DFT results

Q: What does r2SCAN meta-GGA give for Ru2NiSi6 (Immm) (on the lattice of Co2NiSi6)?
A: The electronic DOS in a window of about ±0.2 eV centered on the Fermi energy is 0.270 states/eV per atom.

Task: estimate the PBE+D3(BJ) result for a nanosheet of Sn3MgO4 (+1.5% in-plane biaxial strain) (remark: doubtful).
Answer: ionization potential (IP) 4.65 eV

Task: estimate the BLYP result for ordered Hg0.5Mg0.5S (P3m1, no. 156) (uniaxial strain ∥ [0001]: -2%).
Answer: strain energy per atom 2.195 meV per atom and longitudinal stress in uniaxial tension (+) or compression (−) -1.256 GPa

Q: What does DFT-LDA give for ordered InP0.5As0.5 (P-4m2, no. 115) (+2.25% strain along [001], no Poisson relaxation) (remark: without LO-TO splitting)?
A: The highest phonon wavenumber at q = 0 (without LO–TO splitting) is 295 1/cm.

Task: estimate the DFT (PBEsol) result for Pb3ZrHfSnO9 (Pm, no. 6) (+1% strain along [100], no Poisson relaxation).
Answer: direction-averaged hole mass mh (harmonic mean) 0.772 m0, strain energy per atom 0.669 meV per atom and longitudinal stress in uniaxial tension (+) or compression (−) 1.934 GPa

Q: What does TPSS give for MoHg6 (Fm-3m)?
A: The calculated energy band gap is 0.00 eV.

Task: estimate the DFT (PBE) result for α-NaAlO2 (+1% strain along [1-100], no Poisson relaxation).
Answer: mean nearest-neighbour distance 2.060 angstrom, minimum first-shell coordination distance d_min of Al 1.957 angstrom and longest center-to-vertex distance in the Al coordination polyhedron 1.972 angstrom

Q: What does SevenNet-0 (machine-learned potential) give for Li2VNiS4 (C2/m) (remark: without LO-TO splitting)?
A: The highest phonon wavenumber at q = 0 (without LO–TO splitting) is 306 1/cm.

Task: estimate the DFT (PBE) result for MnFePt6 (P4/mmm, no. 123).
Answer: mean atomic volume 15.0 A^3/atom

Q: What does DFT (PBEsol) give for jacutingaite (Pt2HgSe3)?
A: The electronic DOS in a window of about ±0.4 eV centered on the Fermi energy is 0.198 states/eV per atom.

Task: estimate the rev-vdW-DF2 result for stage-2 LiC12.
Answer: mean atomic volume 8.5 A^3/atom

Q: What does GFN1-xTB (tight binding) give for ordered Ge0.125Si0.875 (Amm2, no. 38) (under biaxial strain of +1% in the (100) plane)?
A: The strain energy per atom is 2.267 meV per atom and the half-trace of the in-plane stress tensor (compression negative) is 1.611 GPa.

Q: What does DFT-LDA give for ordered SnPb3Se2.5Te1.5 (Pm, no. 6) (remark: doubtful: it includes the strain energy of another functional's geometry)?
A: The ΔEf is -0.37 eV per atom.

Q: What does DFT (PBE) give for Pb4HgS4Se (Cm, no. 8)?
A: The conduction-band effective mass is 0.23 m0.

Task: estimate the r2SCAN meta-GGA result for SnGe3S4 (C2/m) (-1% biaxial strain in the (001) plane).
Answer: a-axis lattice constant 12.74 angstrom, unit-cell parameter b 3.845 angstrom, lattice parameter c 6.934 angstrom, volumetric mass density 4.625 g/cc, mean nearest-neighbour distance 2.589 angstrom and minimum first-shell coordination distance d_min of Ge 2.492 angstrom

Task: estimate the MS2 result for BN (F-43m).
Answer: conduction-band effective mass 0.37 m0

Task: estimate the DFT (PBE) result for CoAuC2Se2 (Pc) (-0.5% biaxial strain in the (001) plane).
Answer: longest center-to-vertex distance in the C coordination polyhedron 2.218 angstrom and out-of-plane strain normal to (001) 0.216 %

Q: What does DFT (PBE) give for PbMgSSe (P3m1) (at 2 GPa)?
A: The mean atomic volume is 29.6 A^3/atom.

Task: estimate the PBE+D3(BJ) result for NbWS2Se2 (P-6m2, no. 187) (biaxially strained by +3% in the (0001) plane, cell otherwise fixed).
Answer: electronic DOS in a window of about ±0.2 eV centered on the Fermi energy 0.453 states/eV per atom, strain energy per atom 23.45 meV per atom and half-trace of the in-plane stress tensor (compression negative) 6.446 GPa

Task: estimate the PW91 result for quartz-type GeO2 (remark: doubtful: it includes the strain energy of another functional's geometry).
Answer: energy relative to the Fd-3m phase -141.5 meV per atom

Task: estimate the DFT (PBEsol) result for spinel Co2SiO4 (under biaxial strain of +0.8% in the (110) plane).
Answer: net magnetization 0.86 μB per atom

Q: What does rVV10 give for GeBiSbSe4 (R3m, no. 160) (remark: doubtful)?
A: The conduction-band effective mass is 0.17 m0.

Task: estimate the PBE+D3(BJ) result for TiS2 (P-3m1, no. 164) (under biaxial strain of +1% in the (0001) plane).
Answer: lowest zone-centre optic mode frequency (negative when imaginary) 155.3 1/cm

Task: estimate the DFT (PBE) result for Heusler MnRh2Sn (Fm-3m).
Answer: single-crystal elastic constant C12 167.7 GPa, single-crystal elastic constant C44 96.37 GPa, largest local spin magnetic moment μ_spin 3.808 μ_B and Poisson's ratio (Hill) 0.399

Task: estimate the HSE06 hybrid DFT result for HfPtS4 (P2/m, no. 10) (under biaxial strain of -2.4% in the (100) plane).
Answer: calculated Eg (direct) 1.801 eV

Q: What does DFT-LDA give for LiBiZr2O6 (P4/mmm) (remark: doubtful: it includes the strain energy of another functional's geometry)?
A: The ΔEf is -2.77 eV per atom.

Q: What does DFT (PBE) give for ordered Sn0.5Si0.5O2 (Ima2, no. 46)?
A: The calculated energy band gap is 2.39 eV.

Q: What does r2SCAN meta-GGA give for WTaS2Se2 (P-6m2, no. 187) (remark: doubtful: it includes the strain energy of another functional's geometry)?
A: The ΔEf is -0.84 eV per atom.

Task: estimate the DFT (PBEsol) result for zinc blende TaC.
Answer: mean atomic volume 13.8 A^3/atom
Experimentally, TaC (Fm-3m) has a volume of 11.04 Å³/atom (diffraction).

Q: What does PBEsol+SOC give for rock salt HfN (Fm-3m, no. 225)?
A: The electronic DOS in a window of about ±0.2 eV centered on the Fermi energy is 0.298 states/eV per atom and the mean carrier speed at the Fermi energy is 10.89 10⁵ m/s.

Task: estimate the DFT (PBE) result for NaMgVO4 (Cmcm, no. 63) (remark: doubtful).
Answer: conduction-band effective mass 5.44 m0

Task: estimate the DFT (PBE) result for Sr2GaTaO6 (I4/m, no. 87) (under biaxial strain of -0.5% in the (001) plane).
Answer: a-axis lattice constant 5.591 angstrom, lattice parameter c 8.063 angstrom, volumetric mass density 6.877 g/cc, mean nearest-neighbour distance 2.124 angstrom, minimum first-shell coordination distance d_min of O 1.993 angstrom and longest center-to-vertex distance in the O coordination polyhedron 2.030 angstrom
As measured, unstrained Sr2GaTaO6 (I4/m) has a = 5.577 Å (X-ray powder diffraction).